| Compound | Space group | Method | Result | expt. |
|---|---|---|---|---|
| orthorhombic NO3Cl (chlorine nitrate) | Cmc21, #36 | rev-vdW-DF2 | net moment 0.00 μB/atom | - |
| LaNi2Al3 | Cmcm | r2SCAN | density 5.54 g/cm³; energy above competing phases -22 meV/atom; cohesive energy 4.66 eV/atom; states at Fermi level 0.42 per eV per atom | - |
| monoclinic thallium chromium chloride (TlCrCl3) | Cc, #9 | r2SCAN+U+rVV10 | energy of formation -1.29 eV/atom | - |
| tetragonal MnV2O6 (manganese metavanadate) | I4/mmm, #139 | r2SCAN+U | calculated band gap 2.39 eV | MnV2O6 (C2/m): band gap = 1.31 eV (powder, diffuse reflectance) |